1. Li4Eu3Sb4 in Immm: r2SCAN+rVV10 density 6.03 g/cc, signed distance to the hull of all other phases (positive above) -6 meV atom⁻¹, atomisation energy per atom 3.31 eV atom⁻¹, N(E_F) 0.36 per eV per atom
2. Cs2NaAlF6 in P-6m2: r²SCAN density 4.11 g/cc, signed distance to the hull of all other phases (positive above) 85 meV atom⁻¹, atomisation energy per atom 4.49 eV atom⁻¹
3. LiBrF4 in P4_2/m: r²SCAN E_f -1.66 eV atom⁻¹
4. ZnBe2S3 in P-4m2: HSE06 average volume per atom 16.1 Å³/atom
5. LiNbO3-type MgTiO3 in R3c: HSE06 calculated E_g^dir 5.31 eV [experiment: MgTiO3 (geikielite, R-3): band gap 3.7 eV]
6. Ra3FeO5 in I4/mcm: r²SCAN density 8.03 g/cc, signed distance to the hull of all other phases (positive above) 12 meV atom⁻¹, atomisation energy per atom 4.96 eV atom⁻¹
7. K3Li2CuS3 in Pmmn: r²SCAN average volume per atom 21.0 Å³/atom
8. rhodium vanadate in Pmmn: r²SCAN magnetic moment 0.00 μB per atom
9. Li3LaBi2 in P-3m1: r²SCAN average volume per atom 24.6 Å³/atom [experiment: volume 24.06 Å³/atom (200 K, diffraction)]
10. LiScSiO4 in I-4: r²SCAN density 2.85 g/cc, atomisation energy per atom 6.12 eV atom⁻¹
11. La3Re2O10 in C2/m: r²SCAN density 7.87 g/cc, signed distance to the hull of all other phases (positive above) -33 meV atom⁻¹, atomisation energy per atom 6.54 eV atom⁻¹
12. defect chalcopyrite HgIn2Te4 in I-4: HSEsol magnetic moment 0.00 μB per atom
13. IrSi3As3 in Cm: HSE06 calculated E_g^dir 2.06 eV [experiment: smallest direct gap 1.55 eV (powder, diffuse reflectance)]
14. Mn2FeCl6 in P-42_1m: r2SCAN+U E_f -1.47 eV atom⁻¹
15. Ba4Mo9S22 in P-1: r²SCAN E_f -1.26 eV atom⁻¹
16. Cs2ThF6 in P-3: r²SCAN density 5.22 g/cc, signed distance to the hull of all other phases (positive above) 76 meV atom⁻¹, atomisation energy per atom 5.19 eV atom⁻¹